Within HSE06, orthorhombic Al5AuMoNb (space group Pmm2, orthorhombic) is found to have a compression modulus of 150 GPa.

Within PBEsol, tetragonal AuCCoLa2 (space group P4/mmm, tetragonal) is found to have a compression modulus of 104 GPa.

Within vdW-DF2, orthorhombic AtNTi (space group Pmmn, orthorhombic) is found to have a compression modulus of 37 GPa.

Within r2SCAN, Ni4Cd3Al (space group I4/mmm) (on the lattice of Pd4Cd3Al) (remark: doubtful) is found to have a compression modulus of 55 GPa.

Within PET-OMat-S (machine-learned potential), orthorhombic Cu5Ir (space group Amm2, orthorhombic) is found to have a compression modulus of 167 GPa.

monoclinic Os3Pd4 (space group C2/m, monoclinic) (at the lattice parameters of Fe3Pd4) was studied in PBEsol, where its compression modulus equals 376 GPa.

tetragonal Ni2PtTa (space group P4/mmm, tetragonal) was studied in HSE12s, where its compression modulus equals 258 GPa.

Measurements on GeO2 (amorphous) find a bulk modulus of 23 GPa. α-cristobalite germanium(IV) oxide was studied in PET-OMat-S (machine-learned potential), where its compression modulus equals 19 GPa.

Experiment gives Co3O8P2 (farringtonite-type monoclinic, P21/c) a bulk modulus of 75 GPa (300 K, high-pressure powder XRD). triclinic Co3O8P2 (space group P-1, triclinic) was studied in PBEsol, where its compression modulus equals 88 GPa.

Within PET-OMat-S (machine-learned potential), rhombohedral BeMg4S5 (space group R3m, rhombohedral) is found to have a compression modulus of 59 GPa.

Within SevenNet-0 (machine-learned potential), trigonal O6PPdSr (space group P312, trigonal) is found to have a compression modulus of 100 GPa.

zirconium tin carbide MAX phase was studied in HSE06, where its compression modulus equals 141 GPa.